When NaTaTe2 [P6_3/mmc] is calculated with HSE06+D3, the cell volume per atom is 23.1 Å3/atom.
When SrIn3 [Pm-3m] is calculated with DFT-r2SCAN, the cell volume per atom is 28.1 Å3/atom.
When Be2ThF8 [I-4m2] is calculated with DFT-r2SCAN, the cell volume per atom is 13.5 Å3/atom.
When Li2Ni12P7 [P-6] is calculated with DFT-r2SCAN, the cell volume per atom is 11.6 Å3/atom. As measured, it has a volume of 12.07 Å³/atom (diffraction).
When ScZrTc4 [F-43m] is calculated with DFT-r2SCAN, the cell volume per atom is 16.9 Å3/atom.
When La2Ni2I [P-6m2] is calculated with DFT-PBEsol, the cell volume per atom is 24.9 Å3/atom.
When SrPtIn [Pnma] is calculated with DFT-r2SCAN, the cell volume per atom is 24.5 Å3/atom.
We ran r2SCAN+U on nickel trifluoride [R-3] and found that its cell volume per atom is 10.7 Å3/atom.
When Th2As2O [P2_1/c] is calculated with DFT-r2SCAN, the cell volume per atom is 23.2 Å3/atom.
When LiMg2Pt3Sb3 [Imm2] is calculated with DFT-r2SCAN, the cell volume per atom is 20.3 Å3/atom.
When CdTaSbO6 [P312] is calculated with DFT-HSE06, the cell volume per atom is 12.9 Å3/atom.
We ran DFT-HSE06 on delafossite copper scandium oxide [R-3m] and found that its cell volume per atom is 12.8 Å3/atom. Experimentally, CuScO2 (R-3m) has a volume of 12.75 Å³/atom (diffraction).
We ran DFT-r2SCAN on Cu2HgSiSe4 [I-42m] and found that its cell volume per atom is 22.5 Å3/atom.
When LiBeB3N4 [P6_3/mmc] is calculated with r2SCAN+rVV10, the cell volume per atom is 9.1 Å3/atom.
We ran r2SCAN+rVV10 on Si4(OH)5F11 [P1] and found that its cell volume per atom is 8.3 Å3/atom.
We ran r2SCAN+rVV10 on ZnC5 [P-3m1] and found that its cell volume per atom is 10.1 Å3/atom.